First-principles data

pyrite-type PtP2 (space group Pa-3); HSE06; computed electronic band gap 1.74 eV
MoCo3N4 (space group P-43m); PBEsol; computed electronic band gap 0.00 eV
CuTiO5Te (space group P21/c); r2SCAN+rVV10; computed electronic band gap 1.15 eV
Mo2SnBa2N4 (space group P4/mnc); r²SCAN; computed electronic band gap 0.00 eV
Sn4Ca (space group P-3m1); r²SCAN; computed electronic band gap 0.00 eV
LaIBr2 (space group P21/m); r2SCAN+rVV10; computed electronic band gap 3.00 eV
MoHf3Mg (space group P3); r²SCAN; computed electronic band gap 0.00 eV
AgNb2Br2F12 (space group P-1); HSE06; computed electronic band gap 1.62 eV
Hf7Fe6Ge6H8 (space group I4/mmm); r²SCAN; computed electronic band gap 0.00 eV
Ca5Ba3Si4 (space group Pm); r²SCAN; computed electronic band gap 0.46 eV
Ru3CrSi4 (space group P21); r²SCAN; computed electronic band gap 0.00 eV
Al3KSi (space group I4mm); HSE06; computed electronic band gap 0.00 eV
PO (space group Cmce); HSE06; computed electronic band gap 1.55 eV
Hf3YN3 (space group R3m); r²SCAN; computed electronic band gap 0.00 eV
KCN (space group P1); an optimally tuned hybrid; computed electronic band gap 5.59 eV
CoK2O3 (space group Cmce); HSE06; computed electronic band gap 3.15 eV
Mg3SbN (space group P-3m1); HSE06; computed electronic band gap 1.20 eV; vs experimental value: Mg3SbN (Pm-3m): smallest direct gap 1.3 eV (film, 295 K, optical absorption onset)
VWSn2 (space group I4mm); r²SCAN; computed electronic band gap 0.00 eV
KAlBi (space group Immm); r²SCAN; computed electronic band gap 0.00 eV
Ga2Si (space group P2/c); r²SCAN; computed electronic band gap 0.00 eV
CoKO2 (space group Pna21); r2SCAN+U; computed electronic band gap 1.64 eV
Hf5C2 (space group P-3m1); r²SCAN; computed electronic band gap 0.00 eV
PdY2O4 (space group Pbca), NSP calculation; r²SCAN; computed electronic band gap 0.67 eV
MoSc3N5 (space group P63/mmc); r²SCAN; computed electronic band gap 0.00 eV
CoZnSr2O4 (space group P21/m); r2SCAN+U; computed electronic band gap 2.56 eV
Zn3In2N4 (space group R-3m); r²SCAN; computed electronic band gap 0.00 eV
Fe2CsP4 (space group I4/mmm); r²SCAN; computed electronic band gap 0.00 eV
NiTe2 (space group R-3m); r2SCAN+rVV10; computed electronic band gap 0.00 eV; vs experimental value: NiTe2 (P-3m1): band gap 0 eV (a metal, no gap)
BeCN2 (space group I-42d); DD-RSH-CAM; computed electronic band gap 7.19 eV
K2I3Cl (space group R-3m); GW (G0W0 from HSE06); computed electronic band gap 4.16 eV
Ag2Be2SnS5 (space group P21); r2SCAN+rVV10; computed electronic band gap 1.10 eV
MgPd (space group P4/mmm); r²SCAN; computed electronic band gap 0.00 eV